Calculated properties

Within DFT-PBE, TmSI in Pmmn is found to have a formation energy from the elements of -1.82 eV atom⁻¹.

Within DFT-r2SCAN, Ni5Zn3Al2 in P4/mmm is found to have a modulus of elasticity in shear of 56 GPa and a Young's modulus of 151 GPa.

Ba2ZrS4 in I4/mmm was studied in r²SCANh, where its formation energy from the elements equals -2.27 eV atom⁻¹.

Within r²SCANh, polar orthorhombic hafnium(IV) oxide in Pca2_1 is found to have a total magnetic moment per atom of 0.00 μ_B/atom.

Within r²SCAN+rVV10, NbNCl in Pmmn is found to have a volume of 17.5 A^3/atom.

LiScMg2 in Fm-3m was studied in DFT-r2SCAN, where its total magnetic moment per atom equals 0.00 μ_B/atom.

Ta2Nb4Si3 in I4/mcm was studied in DFT-PBE, where its total magnetic moment per atom equals 0.00 μ_B/atom.

Within DFT-PBE, Co2(AsO4)Cl in P2_1/m is found to have a volume of 14.2 A^3/atom. Experiment gives Co2(AsO4)Cl (P21/m) a volume of 13.98 Å³/atom (diffraction).

zinc aluminate spinel in Fd-3m was studied in r²SCAN, at 300 K with vibrations, where its r2SCAN volume at room temperature including vibrational effects equals 9.52 A^3/atom. Experimentally, it has a volume of 9.44 Å³/atom (diffraction).

ZrV4N5 in R-3m was studied in DFT-PBE, where its maximum atomic magnetic moment μ_max equals 0.63 μ_B, its magnetisation μ_0M equals 0.00 T, its magnitude of the spin polarization at the Fermi level equals 0.0 % and its magnetic energy difference ΔE = E_other − E_FM (lowest-energy other order) equals -7 meV per magnetic atom.

Pd3Br2Cl4 in C2/m was studied in r²SCAN+rVV10, where its formation energy from the elements equals -0.57 eV atom⁻¹.

CaCu5-type LaCo5 in P6/mmm was studied in DFT-r2SCAN, where its formation energy from the elements equals 0.05 eV atom⁻¹.

ScZrNiSi2 in C2/m was studied in DFT-r2SCAN, where its formation energy from the elements equals -0.94 eV atom⁻¹.

Mo3Be8Al in R3m was studied in DFT-r2SCAN, where its total magnetic moment per atom equals 0.00 μ_B/atom.

Within DFT-PBE, perovskite holmium orthocobaltite is found to have a volume of 10.4 A^3/atom. In experiments on it, the volume is 10.27 Å³/atom (diffraction).

Within DFT-PBE, IrGa2 in Cmcm is found to have a volume of 15.8 A^3/atom. Experimentally, it has a volume of 15.32 Å³/atom (diffraction).

Co2BeGe2 in P-3m1 was studied in DFT-r2SCAN, where its volume equals 12.0 A^3/atom.

strontium dibromide (SrBr2) in Pbcn was studied in DFT-HSE06, where its calculated bandgap energy equals 5.77 eV.

Ti2VB6 in P6/mmm was studied in DFT-PBE, where its bulk modulus equals 263 GPa.

Within DFT-r2SCAN, La2B3C5 in Amm2 is found to have a total magnetic moment per atom of 0.00 μ_B/atom.

Sr3GaN3 in P63/m was studied in DFT-PBE, where its total magnetic moment per atom equals 0.00 μ_B/atom.

Fe(OH)2F in Cc was studied in DFT-r2SCAN, where its volume equals 8.3 A^3/atom.

Within r²SCAN+U, ZnFe2O4 in R3m is found to have a calculated lowest direct bandgap of 2.06 eV. In the lab, ZnFe2O4 (spinel, Fd-3m) shows a smallest direct gap of 2.33 eV (ceramic, optical, partially inverted spinel, diffuse reflectance).

Within DFT-r2SCAN, In2ICl in Amm2 is found to have a calculated bandgap energy of 1.21 eV.